Calculated properties

InB5As2Sb4 (space group P3m1, trigonal); r2SCAN; average volume per atom 19 Å³ per atom
InSc5GaN7 (space group Cm); PBEsol; hole effective mass (harmonic mean over directions) 0.626 m0
SnCdO2 (space group P21/m, monoclinic); PBE0@PBE; calculated smallest direct gap 2.217 eV
KScSn2O6 (space group Amm2, orthorhombic); PBE; calculated bandgap 1.3 eV
Li4InVO6 (space group Cm, monoclinic), +0.5% biaxial strain in the (001) plane; PBE; average volume per atom 12 Å³ per atom
WMo2CrN4 (space group P3m1, trigonal), -1.5% biaxial strain in the (0001) plane; LDA (VWN) (remark: doubtful); DOS near EF (about ±0.2 eV) 0.481 states/eV per atom
Ba2ZrTiO6 (space group P4/mmm), -0.5% uniaxial strain along [001]; PBEsol; average volume per atom 14 Å³ per atom
In2AlAsSb2 (space group P3m1, trigonal), at 2 GPa; PBEsol; average volume per atom 30 Å³ per atom
Sr2ZrHfO6 (space group Pmm2); SevenNet-l3i5 (machine-learned potential) (remark: without LO-TO splitting); highest-frequency Γ mode without LO–TO splitting 746 cm^-1
TiSnSSe3, two-dimensional structure, +2% uniaxial strain along a shortest lattice vector, other dimensions held; PBE; lowest optical phonon frequency at Γ (imaginary shown as negative) 52.79 cm^-1
HfTaC2 (space group P4/mmm), at 10 GPa; r2SCAN; DOS near EF (about ±0.2 eV) 0.245 states/eV per atom
RbLaAl2Ge2 (space group Pmm2, orthorhombic); PBE; DOS near EF (about ±0.2 eV) 0.482 states/eV per atom
Ge2Si2C (space group R3m, rhombohedral), -2% biaxial strain in the (0001) plane; GFN1-xTB (tight binding); average volume per atom 18 Å³ per atom
rhombohedral BiAlO3 (space group R3c), -1% biaxial strain in the (0001) plane; PBEsol; strain energy 2.862 meV per atom; half-trace of the in-plane stress tensor (compression negative) -4.241 GPa
MoP (space group I41md), on the lattice of TaP; PET-OMat-S (machine-learned potential); bulk elastic modulus 136 GPa [experimental value: MoP (WC-type hexagonal, P-6m2): bulk modulus = 213 GPa (powder, 300 K, high-pressure synchrotron XRD)]
Fe3NiN (space group Pm-3m, cubic); CHGNet 0.3.0 (machine-learned potential); average volume per atom 11 Å³ per atom
antiperovskite Fe3GaC, spins ferromagnetic; PBE (remark: doubtful); formation energy per atom 0.0 eV atom⁻¹
Ga3As2P (space group P3m1); PBEsol; second-order elastic constant C33 153.2 GPa; second-order elastic constant C44 41.10 GPa; Poisson's ratio (Voigt–Reuss–Hill average) 0.240; calculated Vickers hardness (empirical relation) 6.994 GPa; aggregate compressional wave velocity VP 5.229 km/s; S-wave velocity of the polycrystalline material 3.057 km/s
HfTiO4 (space group Pc, monoclinic); PBEsol; calculated smallest direct gap 3.002 eV
Fe7Ru (space group P-6m2, hexagonal); rev-vdW-DF2; DOS near EF (about ±0.2 eV) 1.186 states/eV per atom
NiZnInBi (space group P3m1, trigonal); PBEsol; calculated bandgap 0.0 eV
Sc2BAlN4 (space group P4/mmm, tetragonal); HSE06; calculated smallest direct gap 1.680 eV
Sc2AlN3 (space group Immm, orthorhombic), +0.5% biaxial strain in the (001) plane; PET-OMat-S (machine-learned potential); strain energy 0.781 meV per atom; half-trace of the in-plane stress tensor (compression negative) 2.356 GPa
FeCo2Ni4Au (space group Pmm2, orthorhombic); PBE; magnetic moment 1.0 Bohr magnetons per atom